Simulation summary

When NiSiP₂ [P1̄] is calculated with DFT-r2SCAN, the magnetic moment is 0.00 μB per atom.
We ran DFT-r2SCAN on FeCr₂Se₄ (iron chromium selenide) [C2/m] and found that its volume is 19.4 Å³ per atom.
We ran DFT-r2SCAN on Ti4Be3Si3 [Pmmm] and found that its bulk modulus is 142 GPa.
When Sr₂Co₂O₅ (strontium cobalt oxide) [P2₁] is calculated with DFT-r2SCAN, the formation energy is -2.10 eV per atom.
We ran DFT-r2SCAN on MgCdC (magnesium cadmium carbide) [F4̄3m] and found that its formation energy is 0.58 eV per atom.
When lepidocrocite (ferric oxyhydroxide) [Cmc2₁] is calculated with r2SCAN+U+rVV10, the volume is 9.2 Å³ per atom. Experimentally, FeO(OH) (Cmc21) has a volume of 9.32 Å³/atom (diffraction).
We ran DFT-r2SCAN on Na₂CdO₂ (sodium cadmium oxide) [P2₁/c] and found that its magnetic moment is 0.00 μB per atom.
We ran DFT-r2SCAN on NdThRu₃Si₃ (neodymium thorium ruthenium silicide) [P4/nmm] and found that its volume is 18.4 Å³ per atom.
When ThCoC [P42/mmc] is calculated with DFT-r2SCAN, the largest atomic moment is 0.83 μB, the magnetisation is 0.00 T, the size of the spin polarisation at Fermi level is 0.0 % and the lead of parallel spins over the best other order is -13.2 meV per magnetic atom.
When Ba2In2O5 [Ima2] is calculated with DFT-PBE, the calculated band gap is 0.98 eV. As measured, Ba2In2O5 (Ima2) has an optical gap of 2.94 eV (at an unstated temperature, by diffuse reflectance spectroscopy, on a polycrystal).
We ran r2SCAN+rVV10 on KCoTeCl [P4/nmm] and found that its density is 3.68 g/cm³, its energy above competing phases is 186 meV/atom and its cohesive energy is 3.46 eV/atom.
We ran r2SCAN+rVV10 on KPd2Br4Cl [Cc] and found that its density is 4.46 g/cm³, its energy above competing phases is 50 meV/atom and its cohesive energy is 2.96 eV/atom.
When Cr(OH)₂F·H₂O [P2₁] is calculated with r2SCAN+U+rVV10, the volume is 8.2 Å³ per atom.
When barium bromoiodide (BaIBr) [P3m1] is calculated with rev-vdW-DF2, the formation energy is -1.98 eV per atom.
When Cs3TlF4 [I4/mmm] is calculated with DFT-r2SCAN, the density is 5.97 g/cm³, the energy above competing phases is 100 meV/atom and the cohesive energy is 3.47 eV/atom.
When alpha-silver orthovanadate is calculated with DFT-HSE06, the calculated band gap is 2.06 eV.
When intermetallic GdPd₂Al₃ [P6/mmm] is calculated with DFT-r2SCAN, the density is 7.08 g/cm³, the energy above competing phases is -37 meV/atom, the cohesive energy is 4.71 eV/atom and the states at Fermi level is 0.39 per eV per atom.
When BaSnS2 [P21/c] is calculated with the RPA on the volume (on PBEsol's orbitals), the volume by the RPA is 28.81 Å³ per atom. As measured, BaSnS2 (P21/c) has a volume of 28.57 Å³/atom (diffraction).
When intermetallic Sr₂OsIr₃ [P6₃/mmc] is calculated with DFT-r2SCAN, the density is 13.78 g/cm³, the cohesive energy is 5.66 eV/atom and the states at Fermi level is 1.082 per eV per atom.
When Mn₂CoCuSb₂ (manganese cobalt copper antimonide) [P4/nmm] is calculated with DFT-r2SCAN, the density is 7.59 g/cm³, the energy above competing phases is 45 meV/atom, the cohesive energy is 3.49 eV/atom and the states at Fermi level is 0.26 per eV per atom.
We ran DFT-r2SCAN on RuO(PO₄) [P4/n] and found that its magnetic moment is 0.00 μB per atom.
When zinc-blende cadmium selenide is calculated with DFT-r2SCAN, the volume is 28.8 Å³ per atom. Experiment gives CdSe (P63mc) a volume of 28.05 Å³/atom (diffraction).
We ran DFT-r2SCAN on Na₂RhH₅ (sodium rhodium hydride) [Fmm2] and found that its calculated least direct gap is 1.03 eV.
We ran r2SCAN+U on FeBrF₂ [P4/nmm] and found that its magnetic moment is 0.00 μB per atom.